Task: estimate the r²SCAN+D3 result for EuBiW<sub>2</sub>O<sub>9</sub> [Pnma].
Answer: lattice constant a 32.263 Å, lattice constant b 5.645 Å and lattice constant c 3.981 Å
Measurements on it find a = 32.295, b = 5.652, c = 3.985 Å (293 K, diffraction, on the paper's own axes).

Task: estimate the B3LYP result for lanthanum oxysulfate [C2/c].
Answer: volume 14.2 Å³ per atom